Computed values

| Crystal | Space group | System | Theory | Remark | Result | experimental value |
|---|---|---|---|---|---|---|
| H4NiO2Br2 | C2/m | - | HLE16 | - | net magnetic moment 0.22 μB/atom | - |
| ScNi4Au | No. 216 | - | rev-vdW-DF2 | - | volume 12.9 Å³/atom | - |
| MgHg4Te5 | No. 160 | - | HSE | - | calculated smallest direct gap 0.291 eV | - |
| Ca2La2O2S3 | No. 12 | - | DFT-LDA | - | formation energy -2.78 eV/atom | - |
| Ni2GaAl | No. 194 | - | PBEsol+DMFT | - | largest lasting moment of a d shell in the paramagnet 0.042 μB; largest instantaneous moment of a d shell 0.969 μB; mass enhancement of the quasiparticles 1.211 | - |
| Ag5BiF8 | No. 12 | - | r2SCAN+SOC | - | calculated smallest direct gap 1.854 eV | - |
| MgBe2ZnSeS3 | Cm | - | GGA-PBEsol | - | volume 18.0 Å³/atom | - |
| Na6OTe2 | No. 225 | - | r²SCAN | - | density 3.046 g/cm³; mean distance to the nearest neighbour 2.457 Å; lattice constant a 9.626 Å; mean distance from the Na site to its first shell of neighbours 2.185 Å | - |
| Na3InI2Cl4 | No. 2 | - | PET-OMAD-S+D3(BJ) (machine-learned potential) | without LO-TO splitting | highest zone-center phonon frequency 255 cm-1 | - |
| VMoP2 | No. 164 | - | GGA-PBEsol | - | elastic constant C13 160.3 GPa; elastic constant C33 458.5 GPa; elastic constant C44 240.7 GPa; Drude plasma energy (mean over directions) 4.152 eV; Drude plasma energy (in the basal plane) 3.731 eV; Drude plasma energy (along c) 4.886 eV | - |
| L12 HfIr3 | - | 2 GPa | PET-OMAD-S (machine-learned potential) | - | volume 15.0 Å³/atom | HfIr3 (Pm-3m) at ambient pressure: volume = 15.23 Å³/atom (diffraction) |
| B2Al4P3As3 | P3m1 | - | mBEEF | - | mean electron effective mass 0.21 m_e | - |